LDA gives MnCuInAl (P4mm) a magnetic moment of 0.61 Bohr magnetons per atom. r2SCAN gives orthorhombic Zn₂CrTe₃ (#44) (at 6 GPa) a magnetic moment of 0.67 Bohr magnetons per atom. LDA gives tetragonal NiCoFe (#107) (+2% biaxial strain in the (100) plane, other dimensions held) a magnetic moment of 1.61 Bohr magnetons per atom. As measured, unstrained Fe0.333Co0.333Ni0.333 (alloy, Fm-3m) has a saturation moment per atom of 1.702 μB (5 K, SQUID magnetometry). PBE predicts that orthorhombic CrInO₃ (#33) (+2.4% biaxial strain in the (100) plane) has a magnetic moment of 0.60 Bohr magnetons per atom. PBE+U gives Tl2V3BiO8 (C2/m) a magnetic moment of 0.00 Bohr magnetons per atom. PBEsol predicts that tetragonal Ag₃Co₃Fe₂ (#99) (on the lattice of Fe2Co3Cu3) has a magnetic moment of 1.17 Bohr magnetons per atom. PBEsol gives CuMnV2Se7 (C2) (on the lattice of CuMnV2S7) a magnetic moment of 0.33 Bohr magnetons per atom. HSE06 gives tetragonal MnSe (#119) (+1% biaxial strain in the (110) plane) a magnetic moment of 0.00 Bohr magnetons per atom. PBE gives trigonal CrZrHfN₃ (#156) a magnetic moment of 0.00 Bohr magnetons per atom. PBEsol predicts that orthorhombic Ru₂CaSrO₆ (#44) (+2% uniaxial strain along [100]) has a magnetic moment of 0.35 Bohr magnetons per atom. LDA predicts that rhombohedral SbFeO₃ (#160) (+3% uniaxial strain along [1-100]) has a magnetic moment of 0.50 Bohr magnetons per atom. PBE+U predicts that triclinic Fe₂RbP₆O₁₈ (#2) has a magnetic moment of 0.04 Bohr magnetons per atom. PBE gives orthorhombic Fe₇Sc₂P₄ (#31) a magnetic moment of 0.38 Bohr magnetons per atom. LDA predicts that orthorhombic PVO₄ (#65) (remark: not the ground state) has a magnetic moment of 0.21 Bohr magnetons per atom. r2SCAN gives Bi2FeAlO6 (R-3) (-2% biaxial strain in the (0001) plane) a magnetic moment of 0.50 Bohr magnetons per atom. r2SCAN gives trigonal CrAgLiF₆ (#163) a magnetic moment of 0.22 Bohr magnetons per atom.